First-principles data

r²SCAN+D4 gives w-BN [P63mc] a lowest optical phonon at the zone centre (negative if imaginary) of 487.9 cm⁻¹, a mean electronic relative permittivity of 4.455, a long-wavelength refractive index (mean over directions) of 2.111 and a birefringence (extraordinary less ordinary index) of 0.038. When BN (F-43m) is measured, the refractive index is 2.1 (300 K, infrared). When BN (hexagonal layered (hBN), P63/mmc) is measured, the size of the birefringence is 0.9 (single crystal, at 250 nm, optically negative, imaging spectroscopic ellipsometry). When BN (zincblende, F-43m) is measured, the electronic permittivity is 4.46 (300 K).
TPSS gives rock-salt yttrium arsenide a volume of 24.6 Å³/atom. Experiment gives it a volume of 24.21 Å³/atom (diffraction).
PET-OMat-S (machine-learned potential) predicts that TaCrMo2N4 [P-6m2] (-1.5% uniaxial strain along [11-20]) has a volume of 9.8 Å³/atom.
LDA predicts that AsBaFe$_2$P [I4mm, No. 107] has a density of states within about 0.2 eV of the Fermi level of 0.574 states/eV per atom.
WC gives Mn4Ni3Pd [Im-3m] a net magnetic moment of 0.00 μB/atom.
HSE06@PBE gives a nanosheet of gallium(II) sulfide (GaS) an ionization energy of 6.80 eV.
r²SCAN gives a nanosheet of PbSeSnTe (remark: doubtful) an ionization energy of 4.41 eV.
PET-OMat-S (machine-learned potential) gives Sr2HfTiO6 [P4/mmm] (+1% uniaxial strain along [100]) a volume of 13.3 Å³/atom.